Computed values

In$_2$AsSb [P3m1, #156], +3% [0001] uniaxial strain by HSE03 -> calculated band gap 0.00 eV [experiment: InAs0.50Sb0.50 (alloy, zinc blende, F-43m): band gap = 0.11 eV (film, 5 K, magneto-infrared transmission)]
vacancy-ordered double perovskite cesium hexachlorostannate [Fm$\bar{3}$m, #225] by LDA -> calculated band gap 2.42 eV [experiment: optical gap = 4.89 eV (powder, diffuse reflectance)]
LaScTa2O8 [Cm, no. 8] by HSE06 -> calculated band gap 4.98 eV
rock-salt RbF [Fm-3m] by GW (G0W0@LDA) -> calculated band gap 9.14 eV [experiment: band gap = 10.4 eV]
Nb2CAs MAX phase [P63/mmc], +0.75% biaxial strain in the (0001) plane by GGA-PBEsol -> calculated band gap 0.00 eV [experiment: unstrained Nb2CAs (MAX phase, P63/mmc): band gap = 0 eV (a metal, no gap)]
NaAlI$_4$ (sodium tetraiodoaluminate), isolated sheet by GGA-PBEsol -> calculated band gap 1.77 eV
Sn2Ge2C [Cm] by RPBE -> calculated band gap 0.00 eV
TiCl3, isolated sheet, fixed AlCl3 cell by GGA-PBE -> calculated band gap 0.00 eV
CdMgHg$_2$STe$_3$ [Aem2, #39] by HSE06 -> calculated band gap 0.86 eV
InGaPAs [P3m1, #156] by GGA-PBE -> calculated band gap 0.00 eV
WMo$_3$S$_8$ [Pmm2, #25] by GW (G0W0@PBE) -> calculated band gap 1.35 eV
2H-indium arsenide, ε$_{biax}$ = -2% in the (0001) plane by HSE06 -> calculated band gap 0.28 eV [experiment: InAs (wurtzite, P63mc): band gap = 0.44 eV (nanostructure, 300 K, polarized photocurrent spectroscopy)]
ZnCl$_2$ (zinc chloride), isolated sheet, under an in-plane biaxial strain of +2% by GGA-PBE -> calculated band gap 4.33 eV
Zn$_2$Cl$_3$Br [P$\bar{6}$m2, #187] by GW (G0W0@PBE) -> calculated band gap 2.83 eV
Pb2ZrSnO6 [Fmm2] by r²SCAN -> calculated band gap 2.81 eV
Bi2Sb4Se2Te7 [Cm], -3% biaxial strain in the (100) plane by LDA -> calculated band gap 0.00 eV